First-principles data

CsCl-type LiPd, under biaxial strain of +2% in the (111) plane by r2SCAN -> cell volume per atom 13.3 A^3/atom [measured: unstrained LiPd (Pm-3m): volume 13.31 Å³/atom (diffraction)]